Cd₂ZnS₃ in I4̄m2 by PET-MAD-S 1.6 (machine-learned potential) => c44 28.63 GPa, Poisson's ratio (Voigt–Reuss–Hill average) 0.356, longitudinal sound velocity v_l (polycrystalline) 4.464 km s⁻¹, isotropic aggregate V_S 2.109 km s⁻¹, elastic-constant Debye temperature T_D 247.4 K
Hf₂Y in R3̄m by PET-MAD-S 1.6 (machine-learned potential) => c44 37.66 GPa, Poisson's ratio (Voigt–Reuss–Hill average) 0.213, longitudinal sound velocity v_l (polycrystalline) 3.471 km s⁻¹, isotropic aggregate V_S 2.097 km s⁻¹, elastic-constant Debye temperature T_D 235.6 K
CSi3 in P3m1 by GFN1-xTB (tight binding) => c44 50.72 GPa, Poisson's ratio (Voigt–Reuss–Hill average) 0.270, theoretical Vickers hardness (H_v, empirical model) 9.462 GPa, longitudinal sound velocity v_l (polycrystalline) 8.996 km s⁻¹, isotropic aggregate V_S 5.053 km s⁻¹, elastic-constant Debye temperature T_D 660.5 K
SnSi₂C₃ in P3m1 by SevenNet-l3i5 (machine-learned potential) => c44 68.53 GPa
wurtzite InSb by DFT (PBEsol) => c44 16.37 GPa, Poisson's ratio (Voigt–Reuss–Hill average) 0.297, theoretical Vickers hardness (H_v, empirical model) 3.016 GPa, longitudinal sound velocity v_l (polycrystalline) 3.495 km s⁻¹, isotropic aggregate V_S 1.876 km s⁻¹, elastic-constant Debye temperature T_D 191.4 K; vs measured: InSb (F-43m): Poisson's ratio = 0.298 (isotropic average of measured elastic constants), longitudinal speed of sound = 3.8 km/s, transverse speed of sound = 1.91 km/s (293 K), Debye temperature = 202 K; InSb (sphalerite, F-43m): Vickers hardness = 2.2 GPa (50 g load)
ScAlSiO in R-3m by SevenNet-l3i5 (machine-learned potential) => c44 62.02 GPa, Poisson's ratio (Voigt–Reuss–Hill average) 0.347, longitudinal sound velocity v_l (polycrystalline) 6.386 km s⁻¹, isotropic aggregate V_S 3.088 km s⁻¹, elastic-constant Debye temperature T_D 409.6 K
β-MoSi₂ by DFT (PBEsol) => c44 148.8 GPa, Poisson's ratio (Voigt–Reuss–Hill average) 0.210, longitudinal sound velocity v_l (polycrystalline) 8.258 km s⁻¹, isotropic aggregate V_S 5.001 km s⁻¹, elastic-constant Debye temperature T_D 695.6 K; vs measured: MoSi2 (I4/mmm): Debye temperature = 759 K (single crystal, from elastic constants, from pulse-echo elastic constants at room temperature); MoSi2 (tetragonal, I4/mmm): Poisson's ratio = 0.165
L21 ScCu₂In by DFT (PBE) => c44 69.83 GPa, Drude plasma energy ħω_p averaged over directions 4.828 eV, direction-averaged resistivity scaling figure of merit (ρ_0λ) 13.35 10⁻¹⁶ Ω m², Poisson's ratio (Voigt–Reuss–Hill average) 0.299, longitudinal sound velocity v_l (polycrystalline) 4.664 km s⁻¹, isotropic aggregate V_S 2.499 km s⁻¹
HfNb₂TiSi₄ in R3m by MACE-MPA-0 (machine-learned potential) => c44 109.5 GPa, Poisson's ratio (Voigt–Reuss–Hill average) 0.277, longitudinal sound velocity v_l (polycrystalline) 5.710 km s⁻¹, isotropic aggregate V_S 3.171 km s⁻¹, elastic-constant Debye temperature T_D 408.3 K
HgBe₃S₃Se in P3m1 by PET-OMat-S+D3(BJ) (machine-learned potential) => c44 37.42 GPa
KLaRu2O6 in P4/mmm by SevenNet-0 (machine-learned potential) => c44 51.49 GPa
InGaAlSb₃ in P3m1 by DFT (PBEsol) (remark: doubtful) => c44 22.58 GPa, Poisson's ratio (Voigt–Reuss–Hill average) 0.295, theoretical Vickers hardness (H_v, empirical model) 3.476 GPa, longitudinal sound velocity v_l (polycrystalline) 3.913 km s⁻¹, isotropic aggregate V_S 2.108 km s⁻¹, elastic-constant Debye temperature T_D 223.5 K
In₂AlSb₃ in P3m1 by DFT (PBEsol) => c44 20.35 GPa, Poisson's ratio (Voigt–Reuss–Hill average) 0.287, theoretical Vickers hardness (H_v, empirical model) 3.465 GPa, longitudinal sound velocity v_l (polycrystalline) 3.823 km s⁻¹, isotropic aggregate V_S 2.090 km s⁻¹, elastic-constant Debye temperature T_D 216.8 K
wurtzite ZnS by Stillinger-Weber (force field) => c44 20.44 GPa; vs measured: C44 = 29 GPa (single crystal, ultrasonic)
CaY₂FeO₆ in R3̄ by MACE-MPA-0 (machine-learned potential) => c44 19.36 GPa
Au by DFT-LDA => c44 38.17 GPa, Poisson's ratio (Voigt–Reuss–Hill average) 0.438, longitudinal sound velocity v_l (polycrystalline) 3.420 km s⁻¹, isotropic aggregate V_S 1.132 km s⁻¹, elastic-constant Debye temperature T_D 150.6 K; vs measured: C44 = 41.95 GPa (fcc, single crystal, 300 K), Poisson's ratio = 0.42, longitudinal speed of sound = 3240 m/s, or 3.24 km/s (293 K, hard-drawn), transverse speed of sound = 1.2 km/s (polycrystal, 295 K), Debye temperature = 170 K (fcc)
chalcopyrite CdSnSb₂ by DFT-LDA (remark: doubtful) => c44 25.99 GPa, Poisson's ratio (Voigt–Reuss–Hill average) 0.307, longitudinal sound velocity v_l (polycrystalline) 3.523 km s⁻¹, isotropic aggregate V_S 1.858 km s⁻¹, elastic-constant Debye temperature T_D 192.4 K
In₂BAsSb₂ in P3m1 by PET-OMat-S (machine-learned potential) => c44 19.94 GPa, Poisson's ratio (Voigt–Reuss–Hill average) 0.304, theoretical Vickers hardness (H_v, empirical model) 3.276 GPa, longitudinal sound velocity v_l (polycrystalline) 3.725 km s⁻¹, isotropic aggregate V_S 1.975 km s⁻¹, elastic-constant Debye temperature T_D 216.9 K
wurtzite InAs by DFT (PBEsol) (remark: doubtful) => c44 20.63 GPa, Poisson's ratio (Voigt–Reuss–Hill average) 0.310, theoretical Vickers hardness (H_v, empirical model) 3.640 GPa, longitudinal sound velocity v_l (polycrystalline) 3.962 km s⁻¹, isotropic aggregate V_S 2.079 km s⁻¹, elastic-constant Debye temperature T_D 227.3 K; vs measured: InAs (F-43m): Poisson's ratio = 0.28 (polycrystal), microindentation hardness = 380 kgf/mm², longitudinal speed of sound = 4.28 km/s, transverse speed of sound = 2.35 km/s, Debye temperature = 262 K
Sr₂NbPbO₆ in P4/mmm by MACE-MPA-0 (machine-learned potential) => c44 37.65 GPa, Poisson's ratio (Voigt–Reuss–Hill average) 0.304, longitudinal sound velocity v_l (polycrystalline) 5.470 km s⁻¹, isotropic aggregate V_S 2.902 km s⁻¹, elastic-constant Debye temperature T_D 387.2 K
CdHgSeTe in P3m1 by MACE-MPA-0+D3(BJ) (machine-learned potential) => c44 9.97 GPa, Poisson's ratio (Voigt–Reuss–Hill average) 0.368, longitudinal sound velocity v_l (polycrystalline) 2.906 km s⁻¹, isotropic aggregate V_S 1.329 km s⁻¹, elastic-constant Debye temperature T_D 140.0 K
Al₄PAs₃ in R3m by GFN1-xTB (tight binding) => c44 25.80 GPa, Poisson's ratio (Voigt–Reuss–Hill average) 0.306, theoretical Vickers hardness (H_v, empirical model) 4.552 GPa, longitudinal sound velocity v_l (polycrystalline) 5.555 km s⁻¹, isotropic aggregate V_S 2.934 km s⁻¹, elastic-constant Debye temperature T_D 350.9 K
LiIrIn2 in Fm-3m by DFT-LDA => c44 79.00 GPa, Poisson's ratio (Voigt–Reuss–Hill average) 0.345, longitudinal sound velocity v_l (polycrystalline) 4.140 km s⁻¹, isotropic aggregate V_S 2.013 km s⁻¹, elastic-constant Debye temperature T_D 265.3 K
cassiterite (SnO₂) by DFT-LDA => c44 93.74 GPa, Poisson's ratio (Voigt–Reuss–Hill average) 0.307; vs measured: C44 = 103.7 GPa (single crystal), Poisson's ratio = 0.29 (single crystal, Voigt-Reuss-Hill average of ultrasonic elastic constants)